We ran optB88-vdW on a neutral Pd-on-La antisite defect (Pd_La) in LaPd₇ in Fm3̄m, cubic (32-site supercell, μ_Pd at the Pd-rich limit) (remark: doubtful: it includes the strain energy of another functional's geometry) and found that its defect formation enthalpy ΔH_f is 0.30 eV.
When an atomically thin sheet of CdI₂ in R3̄m, rhombohedral (1 ML) is calculated with rVV10, the calculated E_g (direct) is 2.470 eV. In experiments on CdI2 (P63mc), the smallest direct gap is 3.8 eV (at an unstated temperature, by optical reflectivity, on a single crystal).